Calculated properties

Calculations on a sheet of GeS2 (+3% uniaxial strain in its plane, at right angles to a shortest lattice vector) with r²SCAN yield a computed min. direct gap of 1.898 eV.

Calculations on cubic CdZnIn4O8 (space group F-43m) (pressure: 20 GPa) with HSE06@PBE yield a computed min. direct gap of 3.156 eV.

With GGA-PBE, we obtain for rhombohedral InScZnO4 (space group R3m) (-1.6% equibiaxial strain in (11-20)) a computed min. direct gap of 1.869 eV.

Calculations on orthorhombic zinc silicon nitride with GGA-PBE yield a computed min. direct gap of 3.486 eV.

With GGA-PBE, we obtain for rutile titania (space group P42/mnm) (+1.5% (001) biaxial strain, out-of-plane dimension fixed) a computed min. direct gap of 1.841 eV. Experiment gives unstrained TiO2 (rutile, P42/mnm) a smallest direct gap of 3.2 eV.

With HSE06@PBE, we obtain for monoclinic ordered Ge0.25Si0.75O2 (space group C2/m) (pressure: 4 GPa) a computed min. direct gap of 6.114 eV.

Calculations on orthorhombic ordered Mg0.25Zn0.75O (space group Pmm2) (under uniaxial strain of +1.6% in the [100] direction) with HSE yield a computed min. direct gap of 2.856 eV. Experimentally, Mg0.25Zn0.75O (alloy, wurtzite, P63mc) has a band gap of 3.8 eV (film, 300 K, optical absorption).

With HSE06@PBE, we obtain for a free-standing 2D crystal of zirconium diselenide a computed min. direct gap of 2.140 eV.